RhSrBaGe (R3m) was studied in optB88-vdW, where its density of states within about 0.2 eV of the Fermi level equals 1.120 states/eV per atom and its mean Fermi velocity equals 1.928 10⁵ m/s.

ordered Cd0.6Hg0.4Te (R3m) was studied in PET-MAD-S 1.6 (machine-learned potential), where its volume equals 35.3 Å³ per atom.

GaAuSSe (P63mc) was studied in r²SCAN+D3(BJ), where its formation energy equals -0.13 eV per atom.

Within DFT-r2SCAN, Hg7S2Se2Te3 (R3m) is found to have a volume of 31.0 Å³ per atom.

Within DFT-HSE06, NiCuCaP2 (I-4m2) is found to have a density of states within about 0.2 eV of the Fermi level of 0.190 states/eV per atom, a shear modulus (Hill average) of 77.05 GPa, a Young's modulus (Hill average) of 189.4 GPa, an elastic constant C11 of 211.0 GPa, an elastic constant C12 of 53.96 GPa and an elastic constant C13 of 73.37 GPa.

Pt2FeSb (I4/mmm) was studied in DFT-HSE06 (remark: doubtful: it relaxed to a cell whose proportions differ from the given one's by over 8%), where its density of states within about 0.2 eV of the Fermi level equals 0.462 states/eV per atom, its spin polarisation near the Fermi level equals -47.36 % and its largest spin moment on one atom equals 3.540 μB.

Within BEEF-vdW, ordered In0.5Al0.5P (P-4m2) is found to have a computed smallest direct gap of 1.647 eV. In experiments on In0.5Al0.5P (zincblende random alloy, F-43m), the smallest direct gap is 2.6 eV (film, low-temperature optical absorption).

Within DFT-HSE06, Hf2TaAu (P4/mmm) (remark: doubtful: it relaxed to a cell whose proportions differ from the given one's by over 8%) is found to have a volume of 20.0 Å³ per atom.

Within DFT-PBEsol, AlCuCsF6 (C2) is found to have a shear modulus (Hill average) of 14.73 GPa, a Young's modulus (Hill average) of 38.96 GPa, a largest spin moment on one atom of 0.725 μB, a Poisson's ratio (Hill average) of 0.323, a longitudinal speed of sound in a polycrystal of 3.889 km/s and a transverse speed of sound in a polycrystal of 1.990 km/s.

Within MACE-MPA-0 (machine-learned potential), Al3Co5FeSi3 (Imm2) is found to have a volume of 10.8 Å³ per atom.

Within DFT-r2SCAN, ZnCuPtSr (R3m) (+0.8% [1-100] uniaxial strain) is found to have a density of states within about 0.2 eV of the Fermi level of 0.357 states/eV per atom, a mean Fermi velocity of 6.600 10⁵ m/s, an energy relative to the unstrained cell of 0.456 meV/atom and a uniaxial stress, positive in tension of 0.830 GPa.

Mo6IrCu (P4/mmm) was studied in DFT-r2SCAN, where its resistivity from phonons at 300 K (in the basal plane) equals 17.66 μΩ cm, its resistivity from phonons at 300 K (along c) equals 21.74 μΩ cm, its electron-phonon coupling constant λ equals 0.749 and its electrons' mean free path at 300 K equals 4.200 nm.